Simulation summary

Compound & Symmetry & Case & Functional & Remark & Result & measured \\
\hline
Hf9ReMn3As & P63/mmc & - & DFT-PBE & - & largest atomic spin magnetic moment 1.280 μ_B & - \\
CdI2-type FeI2 & - & (0001) in-plane biaxial strain of -4.5% & DFT (r2SCAN) & - & DOS within ~0.4 eV of EF 0.676 states/eV per atom; largest atomic spin magnetic moment 3.381 μ_B & unstrained FeI2 (CdI2 type, P-3m1): ordered moment = 3.7 μB (for Fe) \\
Cu2GaMnSe4 & I-4 & uniaxial strain ε = +0.5% along [001] & DFT-PBEsol & - & total magnetic moment per atom 0.50 μB/atom & - \\
PtAu7 & Fm-3m & - & PET-OMat-S (machine-learned potential) & - & isotropic aggregate VP 3.036 km/s; speed of sound (shear waves, polycrystal) 0.926 km/s; θD^el 120.8 K & - \\
LaO4Ta & C2/m & - & DFT-PBEsol & - & crystallographic density Dx 6.436 g/cc; average nearest-neighbor distance 1.999 Å; a-axis lattice constant 13.96 Å; unit-cell parameter b 3.998 Å; length of lattice vector c 7.374 Å; angle β between the conventional lattice vectors a and c 105.7 deg & - \\
2H-S2W & - & - & rev-vdW-DF2 & - & calculated energy gap 0.96 eV & band gap = 1.38 eV \\
MgCdTe2 & P4/mmm & -1.5% uniaxial strain along [001] & revPBE & - & DOS within ~0.2 eV of EF 0.215 states/eV per atom; mean carrier speed at the Fermi energy 4.498 10⁵ m/s & - \\
Cu3Pt & C2/m & (100) in-plane biaxial strain of -2.25% & PBEsol+SOC & - & DOS within ~0.2 eV of EF 0.407 states/eV per atom; mean carrier speed at the Fermi energy 5.764 10⁵ m/s & - \\
CuPt-ordered In0.5Al0.5P & R3m & uniaxial strain ε = +0.75% along [11-20] & rev-vdW-DF2 & - & E_strain 0.404 meV/atom; uniaxial tensile stress (negative in compression) 0.737 GPa & - \\
SSeTi & - & atomically thin sheet & DFT-PBEsol & doubtful & electron affinity 5.81 eV & - \\
Ge2W & P6_222 & - & DFT (LDA) & - & V/N 14.6 A^3/atom & - \\
Si2TaV & Pmm2 & - & DFT-PBEsol & - & V/N 14.3 A^3/atom & - \\